Simulation summary

formula  space group  method  result  lab value
trigonal ScGaAlN3  P3m1, No. 156  MACE-MPA-0 (machine-learned potential)  ΔH_f -1.04 eV per atom  -
D022 NbPd3  -  PET-MAD-S 1.6 (machine-learned potential)  mean atomic volume 15.3 Å^3/atom  volume = 15.01 Å³/atom (diffraction)